Simulation summary

When Zr2InC (P63/mmc) is measured, the bulk modulus is 127 GPa (MAX phase).
Q: What does vdW-DF2 give for Zr2InC MAX phase [P63/mmc]?
A: The bulk modulus is 103 GPa.

Q: What does optB86b-vdW give for sillenite-type Bi12GeO20?
A: The formation energy is -1.40 eV per atom.

Q: What does rVV10 give for HgSb4S8 [C2/c]?
A: The formation energy is -0.27 eV per atom.

In experiments on PdPb2 (I4/mcm), the volume is 22.95 Å³/atom (diffraction).
Q: What does r2SCAN give for tetragonal PdPb2 [I4/mcm, tetragonal]?
A: The volume is 23.7 Å³ per atom.

As measured, ErPdSb (F-43m) has a = 6.472 Å (single crystal, single-crystal X-ray diffraction).
Q: What does rev-vdW-DF2 give for ErPdSb [F-43m]?
A: The lattice constant a is 6.518 Å.

Q: What does optB88-vdW give for LiGdF4 [I41/a]?
A: The net magnetic moment is 1.17 μB per atom.

When AgI (P63mc) is measured, the C33 is 35.4 GPa (β, single crystal, 298 K, constant electric field), the C44 is 3.73 GPa (β, single crystal, 298 K, constant electric field) and the C66 is 3.99 GPa (wurtzite, 298 K).
Q: What does revTPSS give for wurtzite AgI?
A: The elastic constant C33 is 37.5 GPa, the elastic constant C44 is 4.1 GPa and the elastic constant C66 is 4.5 GPa.

Q: What does B3LYP give for orthorhombic Ag2PdO2 [Immm, orthorhombic]?
A: The formation energy is -0.31 eV per atom.

Q: What does RPBE give for tetragonal Eu2ZnGe2OS6 [P-421m, tetragonal]?
A: The formation energy is -1.17 eV per atom.

Q: What does optB86b-vdW give for orthorhombic Bi2I4O13 [P212121, orthorhombic]?
A: The formation energy is -0.71 eV per atom.

In the lab, Tl6SI4 (P4/mnc) shows a band gap of 2.1 eV.
Task: estimate the HSE06 result for tetragonal Tl6SI4 [P4/mnc, tetragonal].
Answer: calculated band gap 2.37 eV

Q: What does LAK give for monoclinic GdCd4O(BO3)3 [Cm, monoclinic]?
A: The spin moment of Gd is 6.90 μB.